DFT results

Q: What does GFN1-xTB (tight binding) give for tetragonal Ga$_2$AlP$_2$As [#119]?
A: The volume is 22.5 Å³ per atom.

Task: estimate the DFT (r2SCAN) result for hexagonal Pt$_2$Zn$_4$AlSi [#187].
Answer: volume 15.2 Å³ per atom

Task: estimate the rVV10 result for tetragonal MgFePt$_2$ [#123].
Answer: volume 15.2 Å³ per atom

Q: What does DFT (r2SCAN) give for rhombohedral Mg$_3$Zn$_4$Te$_7$ [#160]?
A: The volume is 30.7 Å³ per atom.

Task: estimate the hybrid DFT (HSE06) result for stannite Cu2HgGeS4 [I-42m].
Answer: volume 20.2 Å³ per atom
Experimentally, Cu2HgGeS4 (I-42m) has a volume of 19.84 Å³/atom (diffraction).

Q: What does hybrid DFT (HSE06) give for tetragonal AgCuMgSnTe$_4$ [#82] (-2% uniaxial strain along [001])?
A: The volume is 31.7 Å³ per atom.

Q: What does DFT (r2SCAN) give for orthorhombic LaAlTa$_2$O$_8$ [#44]?
A: The volume is 13.2 Å³ per atom.

Task: estimate the DFT (r2SCAN) result for orthorhombic GaBAsSb [#24].
Answer: volume 20.3 Å³ per atom

Q: What does DFT-LDA give for KAgO2 [C2/c]?
A: The volume is 18.4 Å³ per atom.

Q: What does DFT (r2SCAN) give for tetragonal MnRu$_3$Sn$_8$ [#89]?
A: The volume is 20.1 Å³ per atom.

Task: estimate the DFT (r2SCAN) result for Cu₂PrB₂ [No. 69].
Answer: volume 12.7 Å³ per atom

Task: estimate the PET-OMat-S (machine-learned potential) result for Pb₃SSeTe [No. 156].
Answer: volume 30.7 Å³ per atom

Task: estimate the r2SCAN+SOC result for orthorhombic KAlSeTe [#24] (+1.2% uniaxial strain along [010]).
Answer: volume 32.8 Å³ per atom

Q: What does hybrid DFT (HSE06) give for orthorhombic W$_2$AgRh [#25]?
A: The volume is 15.2 Å³ per atom.

Q: What does PET-OMat-S (machine-learned potential) give for trigonal SrGe$_2$Te$_3$ [#164]?
A: The volume is 30.9 Å³ per atom.

Task: estimate the PET-OMAD-S (machine-learned potential) result for orthorhombic Ta$_2$TiMoSi$_4$ [#25].
Answer: volume 15.0 Å³ per atom

Q: What does DFT (PBEsol) give for orthorhombic HfSi$_3$C$_4$ [#38]?
A: The volume is 11.7 Å³ per atom.

Task: estimate the DFT (PBEsol) result for orthorhombic AuBiOTe [#67] (at 1.5 GPa).
Answer: volume 20.8 Å³ per atom

Task: estimate the HSE06+D3(BJ) result for monoclinic ZrSn$_2$S$_2$Se$_4$ [#12].
Answer: volume 23.6 Å³ per atom

Q: What does PBEsol+D3 give for rhombohedral BiAlF$_6$ [#148] (at 16 GPa)?
A: The volume is 10.7 Å³ per atom.

Q: What does PET-OMat-S (machine-learned potential) give for ScZn2In [P4/mmm]?
A: The volume is 18.8 Å³ per atom.

Q: What does DFT (PBEsol) give for Co6Zn3Si2Ge [Cmmm] (+2% biaxial strain in the (001) plane)?
A: The volume is 11.0 Å³ per atom.

Q: What does DFT (PBEsol) give for orthorhombic Ca$_4$SeTe$_3$ [#65]?
A: The volume is 29.7 Å³ per atom.

Task: estimate the DFT (r2SCAN) result for tetragonal TiSiC$_2$ [#115] (+2% uniaxial strain along [001]).
Answer: volume 11.8 Å³ per atom

Q: What does BLYP give for tetragonal ScRhGa$_5$ [#123]?
A: The volume is 18.7 Å³ per atom.

Task: estimate the DFT (PBEsol) result for orthorhombic Hg$_4$ZnS$_4$Te [#44].
Answer: volume 25.6 Å³ per atom

Task: estimate the vdW-DF3-opt1 result for rhombohedral sulphur [#148] (at 0.5 GPa).
Answer: volume 21.0 Å³ per atom
When S (R-3) at ambient pressure is measured, the volume is 23.56 Å³/atom (183 K, diffraction).

Task: estimate the DFT (r2SCAN) result for hexagonal Hf$_2$ScN [#194] (-1.2% uniaxial strain along [11-20]).
Answer: volume 17.6 Å³ per atom

Task: estimate the DFT (PBEsol) result for monoclinic Pd$_4$Ge [#10].
Answer: volume 15.5 Å³ per atom

Task: estimate the DFT (PBEsol) result for hexagonal BaSrAs$_2$ [#187].
Answer: volume 32.6 Å³ per atom

Task: estimate the DFT (r2SCAN) result for RbKZn2As2 [P-3m1].
Answer: volume 27.2 Å³ per atom

Q: What does MS0 give for baddeleyite-type lutetium oxyfluoride?
A: The volume is 13.3 Å³ per atom.